First-principles data

formula & space group & theory & lowest zone-center optical phonon frequency (negative if imaginary) [1/cm] & average lattice thermal conductivity at 300 K [W/(m·K)] & κ_lat ⊥ c at 300 K [W/(m·K)] & c-axis κ_lat at 300 K [W/(m·K)] & mean κ_lat of the monoisotopic crystal at T = 300 K [W/(m·K)] & lab value \\
\hline
LiAlO2 & P3m1, no. 156 & PBEsol & 263.5 & 27.59 & 34.10 & 14.59 & 28.37 & LiAlO2 (P41212): thermal conductivity = 13.5 W/(m K) (300 K, experimental value quoted from Ortiz et al.) \\